When bulk AgCuS (room-temperature orthorhombic (beta), Cmc21) is measured, the band gap is 0.9 eV (optical diffuse reflectance). At the HSE06 level, the AgCuS (010) surface (space group Cmcm, orthorhombic) (6.7 Å film) shows a calculated band gap of 1.50 eV.
At the r2SCAN level, a neutral Ni-on-Hf antisite in HfNi4As2 (space group P42/mnm) (28-atom cell, from the pure elements) shows a ΔE_f of 2.49 eV.
At the HSE06 level, a (10-10) film of NbN (about 10 Å thick, with Ta for the outermost Nb) (remark: doubtful: this k-mesh is coarse for a metal) shows an E_vac − E_F of 4.04 eV.
In the lab, K3Sb (cubic, Fm-3m) shows an electron affinity of 0.9 eV (p-type photocathode). According to PBEsol, the cubic K₃Sb (110) surface (space group Fm3̄m, cubic) (8.9 Å film) has a CBM depth below vacuum of 2.68 eV.
According to HSE06@PBE, the K₂MgH₂F₂ (001) surface (space group I4/mmm, tetragonal) (6.6 Å film) has a calculated E_g^dir of 4.762 eV.
According to SevenNet-0 (machine-learned potential), the MgZn₃S₄ (100) surface (space group Pmn2₁, orthorhombic) (9.6 Å film) has a specific surface energy of 0.47 J/m^2.
According to PBE+D3(BJ), GaInN₂ (space group P3m1, trigonal) has a mean atomic volume of 13.6 Å3/atom.
At the LDA level, the NbMnGe (101̄0) surface (space group P6̄2m, hexagonal) (11.0 Å film) shows an E_vac − E_F of 4.37 eV.
At the HSE06@PBE level, the (010) surface of InGaPAs (space group Cm) (4.1 Å film) shows a CBM depth below vacuum of 3.35 eV.
According to PBEsol, Hf₃WAl₂C₂ (space group P3m1, trigonal) has an a of 3.174 Å and a cell length c of 14.03 Å.
At the PBE level, the (010) surface of BiSb3Se2Te4 (space group Cm) (8.4 Å film) shows a CBM depth below vacuum of 4.12 eV.
According to PBE, the CuPt-ordered GaAlAs₂ (112̄0) surface (4.1 Å film) has a specific surface energy of 0.51 J/m^2.
At the PBE level, the gamma-Y₂Si₂O₇ (010) surface (16.2 Å film) shows a valence band maximum below the vacuum level of 6.41 eV.
At the PBE level, rock-salt AlP (space group Fm-3m) shows a N(E) within ~0.4 eV of E_F of 0.322 states/eV per atom.
At the PBEsol level, a Ga dopant on an Al site in Ti₂RuAl (space group P4/mmm, tetragonal) (12.5% Ga) shows a mean distance between the dopant and its 14 nearest neighbours of 2.856 Å and a volumetric strain based on volume per atom of -0.151 %.
At the SevenNet-l3i5 (machine-learned potential) level, Ir₃Rh (space group I4/mmm, tetragonal) shows a mean atomic volume of 14.5 Å3/atom.
According to r2SCAN+rVV10, C15 SrPd₂ (remark: doubtful: it includes the strain energy of another functional's geometry) has a ΔH_f of -0.66 eV/atom.
At the PBE+D3(BJ) level, an As dopant on a Se site in PtSeTe (space group P3m1, trigonal) (1 in 9) shows a substitutional energy of 0.15 eV.
According to PBEsol, Ti₂TaNbSi₈ (space group Pm, monoclinic) has a ΔH_f of -0.55 eV/atom.
At the r2SCAN level, O substituting for N (next to 6 W) in Ta2W3CN4 (space group P-6m2) (25% O) shows an a of 2.894 Å, a cell length c of 16.52 Å, a mean distance between the dopant and its 6 nearest neighbours of 2.419 Å and a volumetric strain based on volume per atom of 12.90 %.
At the SevenNet-l3i5 (machine-learned potential) level, a neutral vacancy on the Al sublattice (site 4 of 4) in TiNb₂Al₉ (space group C2/m, monoclinic) (24-atom cell, from the pure elements) shows a ΔE_f of 1.85 eV.
According to HSE06, an isolated sheet of BiSb₃Se₆ has a calculated largest energy gap near the Fermi level of 1.081 eV and a calculated HOMO-LUMO gap of 1.081 eV.
According to LDA, Ta3S4 (space group C2/m) has a N(E) within ~0.4 eV of E_F of 0.441 states/eV per atom.
Measurements on FeSb2 (Pnnm) find a formation enthalpy of -15.1 kJ/mol (298 K). According to WC, FeSb₂ (space group Pnnm, orthorhombic) (remark: doubtful: it includes the strain energy of another functional's geometry) has a ΔH_f of -0.10 eV/atom.
At the PBEsol level, the (11-20) surface of In2Ga2AlAs5 (space group R3m) (6.2 Å film) shows a mean nearest-neighbour distance of 2.500 Å, a distance between the top and bottom atomic planes of the slab of 4.892 Å and a separation of the closest pair of atoms of 2.425 Å.
Experimentally, Al4C3 (R-3m) has a = 3.329, c = 24.933 Å (D7_1). At the PBE level, rhombohedral Al₄C₃ (space group R3̄m, rhombohedral) shows an a of 3.360 Å and a cell length c of 25.16 Å.
At the PBE level, InGa₂Al₃P₆ (space group Cm, monoclinic) shows a ΔH_f of -0.49 eV/atom.
According to PBEsol, a neutral vacancy on the Zn sublattice in ThCr2Si2-type BaZn₂As₂ (25-atom cell) has a mean radial displacement of the defect's first coordination shell (positive outward) of 0.020 Å and a maximum atomic displacement in the host lattice of 0.138 Å.
According to rigid-ion Morse (force field), the GeSiO₄ (110) surface (space group I4₁md, tetragonal) (6.5 Å film) has a specific surface energy of 1.87 J/m^2.
According to vdW-DF2, a neutral Co interstitial in CoNi3Si8 (space group Pm-3m) (24-atom cell) has a N(E) within ~0.4 eV of E_F of 0.223 states/eV per atom.
At the r2SCAN level, the (11-20) surface of CdZn2S2Se (space group P3m1) (7.9 Å film) shows a CBM depth below vacuum of 3.77 eV.
According to PBEsol, the Zr₂AlC MAX phase (112̄0) surface (space group P6₃/mmc, hexagonal) (8.2 Å film) has a specific surface energy of 2.16 J/m^2.